Calculated properties

Al3GaO6 [Pc]; HSE06; computed band-gap energy 6.8 eV; vs measured: Al3GaO6 (alloy, R-3c): band gap = 7.88 eV (film, XPS energy-loss onset)
Sr4Sb2O [I-42d]; HSE06; computed band-gap energy 1.1 eV
NiW3B3 [Cmcm]; r²SCAN; computed band-gap energy 0.0 eV
LiBaSr2CuSc2O5Te2 [I-4m2]; DD-RSH-CAM with spin-orbit coupling; computed band-gap energy 3.4 eV
TeSe2 [C2]; QSGW; computed band-gap energy 1.4 eV
CdAg2SiTe2Se2 [C2]; G0W0 with spin-orbit coupling; computed band-gap energy 1.3 eV
Gd5Pb3 [P63/mcm]; r²SCAN; computed band-gap energy 0.0 eV
Mo2Cs2O7 [P-1]; G0W0 with spin-orbit coupling; computed band-gap energy 7.1 eV
SrPt3O6 [Immm]; HSE06; computed band-gap energy 0.6 eV
Sn2LiNaN2 [Pmc2_1]; HSE06; computed band-gap energy 1.7 eV
IrCo2W [Cmcm]; r²SCAN; computed band-gap energy 0.0 eV
Hg2H3F3O2 [P2_1]; r2SCAN+rVV10; computed band-gap energy 2.4 eV
MgAcSrAsO6 [P4/nmm]; r²SCAN; computed band-gap energy 3.6 eV
MoO3 [P31c]; r2SCAN+U; computed band-gap energy 2.9 eV; vs measured: MoO3 (Pnma): band gap = 2.9 eV (direct)
RaBaO4 [C2/m]; HSE06; computed band-gap energy 4.0 eV
GaAl5Sb6 [P31m]; HSE06 with spin-orbit coupling; computed band-gap energy 1.1 eV
K15N16O16ClF32 [P1]; r2SCANh; computed band-gap energy 3.2 eV
UGdLaO6 [C2/m]; r²SCAN; computed band-gap energy 1.9 eV
CeTh3O8 [C2/m]; HSE06; computed band-gap energy 3.5 eV
Zr2NaBTe2 [P-3m1]; r2SCAN+rVV10; computed band-gap energy 0.0 eV
Sn2BeSi2O7 [P-42_1m]; HSE06; computed band-gap energy 3.9 eV
RbAgIn2O4 [P-3m1]; an optimally tuned hybrid with spin-orbit coupling; computed band-gap energy 2.5 eV
SrTi4(AsO4)6 [R-3]; r²SCAN; computed band-gap energy 3.6 eV
CdBe4Te5 [I-4m2]; G0W0 with spin-orbit coupling; computed band-gap energy 2.7 eV
Be2Lu2SiO7 [P-42_1m]; an optimally tuned hybrid with spin-orbit coupling; computed band-gap energy 8.0 eV
ThPd2La4Te8 [Pm]; r2SCAN+rVV10; computed band-gap energy 0.3 eV
W2NbS5Cl [P-3m1]; HSE06+D3; computed band-gap energy 0.7 eV
Be2MnP2 [P-3m1]; HSE06; computed band-gap energy 0.6 eV
ZnCd2Te3 [Cc]; HSE06; computed band-gap energy 1.8 eV
Cd3I5 [C2/m]; r2SCAN+rVV10; computed band-gap energy 2.3 eV
Zn2BiBa3KGe3O14 [P2_1]; r²SCAN; computed band-gap energy 1.7 eV
Al7Te10 [R32], no spin; r2SCAN+rVV10; computed band-gap energy 1.7 eV